Calculated properties

Task: estimate the PET-OMat-S (machine-learned potential) result for orthorhombic hafnium titanium oxide Hf3TiO8 [Pmmm].
Answer: V/N 10.5 A^3/atom

Task: estimate the TPSS result for rhombohedral SnSi6Ge7 [R3m] (+2% [0001] uniaxial strain).
Answer: V/N 23.1 A^3/atom

Task: estimate the MACE-MPA-0 (machine-learned potential) result for monoclinic cadmium zinc oxide Cd3ZnO4 [Cm].
Answer: V/N 15.7 A^3/atom

Q: What does PET-OMAD-S (machine-learned potential) give for cubic intermetallic HfCu [Pm-3m]?
A: The V/N is 16.3 A^3/atom.

Task: estimate the PET-OMAD-S (machine-learned potential) result for trigonal SnSi3Ge4 [P3m1].
Answer: V/N 22.9 A^3/atom

Q: What does DFT-PBE give for monoclinic niobium tungsten vanadium oxide NbWV2O8 [P2/m] (+1.5% [100] uniaxial strain)?
A: The V/N is 11.1 A^3/atom.

Q: What does DFT-PBEsol give for rhombohedral tantalum niobium nitride TaNb4N5 [R-3m] (under 12 GPa)?
A: The V/N is 10.2 A^3/atom.

Q: What does rVV10+SOC give for trigonal magnesium mercury zinc telluride Mg3Hg2ZnTe6 [P3m1]?
A: The V/N is 34.4 A^3/atom.

Task: estimate the PBE+D3(BJ) result for hexagonal indium telluride InTe [P-6m2].
Answer: V/N 35.2 A^3/atom
In the lab, InTe (Fm-3m) shows a volume of 29.22 Å³/atom (diffraction).

Q: What does DFT-PBEsol give for tetragonal niobium oxide NbO2 [I41/amd] (+0.5% [110] uniaxial strain)?
A: The V/N is 11.6 A^3/atom.
Experimentally, unstrained NbO2 (I41/a) has a volume of 11.72 Å³/atom (diffraction).

Q: What does rigid-ion Morse (force field) give for monoclinic SnGeSi2O8 [C2]?
A: The V/N is 19.5 A^3/atom.

Q: What does DFT (LDA) give for β-FeSe [P4/nmm] (remark: doubtful: the cells may be in different spin or electronic states, so their differences needn't come from the stated change)?
A: The V/N is 17.2 A^3/atom.
Measurements on FeSe (P4/nmm) find a volume of 19.68 Å³/atom (293 K, diffraction).

Q: What does SevenNet-l3i5 (machine-learned potential) give for hexagonal hafnium silicide Hf5Si3 [P63/mcm]?
A: The V/N is 18.6 A^3/atom.

Task: estimate the MACE-MPA-0 (machine-learned potential) result for tetragonal strontium manganese zirconium oxide SrMn2ZrO6 [P4/mmm] (under 12 GPa).
Answer: V/N 10.9 A^3/atom

Task: estimate the DFT-PBEsol result for orthorhombic Pt8GeSi3 [Imm2] (under 4 GPa).
Answer: V/N 14.7 A^3/atom

Task: estimate the PET-OMat-S (machine-learned potential) result for orthorhombic PdSi (+1.5% (001) biaxial strain).
Answer: V/N 15.3 A^3/atom
Experimentally, unstrained PdSi (Pnma) has a volume of 14.65 Å³/atom (diffraction).